{"compound": "TiPd2Zn", "space_group": "P4/mmm", "method": "RPBE", "volume [Å³ per atom]": 15.7}
{"compound": "matlockite-type BaFCl", "space_group": "P4/nmm", "system": "at 1 GPa", "method": "PBEsol+D3", "volume [Å³ per atom]": 21.9, "lab value": "BaFCl (P4/nmm) at ambient pressure: volume = 23.25 Å³/atom (diffraction)"}
{"compound": "Y₂Sc₂GaN₅", "space_group": "R3m", "system": "-3% biaxial strain in the (0001) plane", "method": "SevenNet-l3i5 (machine-learned potential)", "volume [Å³ per atom]": 12.0}
{"compound": "LiCa₂Ni₇", "space_group": "P-4m2", "method": "PBE", "volume [Å³ per atom]": 15.1}
{"compound": "T′-lanthanum cuprate", "method": "PBE+D3", "volume [Å³ per atom]": 14.5, "lab value": "La2CuO4 (Cmce): volume = 13.58 Å³/atom (diffraction)"}
{"compound": "tantalum nitride", "space_group": "P6₃/mmc", "method": "PET-MAD-S 1.6 (machine-learned potential)", "volume [Å³ per atom]": 10.7, "lab value": "volume = 9.89 Å³/atom (diffraction)"}
{"compound": "ThIr2", "space_group": "Fd-3m", "method": "LDA", "volume [Å³ per atom]": 18.3, "lab value": "volume = 18.60 Å³/atom (diffraction)"}
{"compound": "InAlAsSb", "space_group": "R3m", "method": "PET-OMAD-S (machine-learned potential)", "volume [Å³ per atom]": 28.6}
{"compound": "In₂GaAlAs₄", "space_group": "R3m", "system": "-0.75% uniaxial strain along [0001]", "method": "LDA", "volume [Å³ per atom]": 24.8}
{"compound": "ZrTa₂C₃", "space_group": "C2/m", "method": "r²SCAN", "volume [Å³ per atom]": 11.7}
{"compound": "WMo₂ReSe₈", "space_group": "Pmm2", "system": "+2% biaxial strain in the (010) plane", "method": "PBE+D3(BJ)", "volume [Å³ per atom]": 20.2}
{"compound": "InAgO", "space_group": "Pma2", "system": "+0.8% uniaxial strain along [010]", "method": "rev-vdW-DF2", "volume [Å³ per atom]": 19.1}
{"compound": "NbW₃Se₈", "space_group": "Pmm2", "system": "+3.6% uniaxial strain along [100]", "method": "GFN1-xTB (tight binding)", "volume [Å³ per atom]": 18.9}
{"compound": "HfTiN", "space_group": "Pmn21", "system": "-1.6% uniaxial strain along [010]", "method": "r²SCAN", "volume [Å³ per atom]": 13.8}
{"compound": "TaNb4C5", "space_group": "C2/m", "method": "PET-OMAD-S (machine-learned potential)", "volume [Å³ per atom]": 11.0}
{"compound": "ZrTa2WN4", "space_group": "Cmmm", "system": "at 3 GPa", "method": "PBE", "volume [Å³ per atom]": 10.8}
{"compound": "NbMoN₂", "space_group": "P-3m1", "method": "PBEsol", "volume [Å³ per atom]": 10.2}
{"compound": "In₂AsSb", "space_group": "Cm", "method": "PBEsol", "volume [Å³ per atom]": 24.6}
{"compound": "Zr₂CoNiSi₄", "space_group": "Pm", "system": "+1.5% biaxial strain in the (001) plane", "method": "CHGNet 0.3.0 (machine-learned potential)", "volume [Å³ per atom]": 15.1}
{"compound": "beta-sodium disulfide", "space_group": "P6₃/mmc", "system": "at 2 GPa", "method": "optB88-vdW", "volume [Å³ per atom]": 21.0, "lab value": "NaS (R-3m) at ambient pressure: volume = 26.23 Å³/atom (diffraction)"}
{"compound": "LiF2H", "space_group": "R-3m", "system": "+2% biaxial strain in the (0001) plane", "method": "revPBE+D3(BJ)", "volume [Å³ per atom]": 9.2}
{"compound": "MgSO", "space_group": "R3m", "system": "-0.8% biaxial strain in the (0001) plane", "method": "optB86b-vdW", "volume [Å³ per atom]": 14.4}
{"compound": "Na₃CrF₇", "space_group": "Cm", "method": "PBE+U", "volume [Å³ per atom]": 13.2}
{"compound": "MgHgSeTe", "space_group": "P3m1", "method": "PBEsol", "volume [Å³ per atom]": 30.9}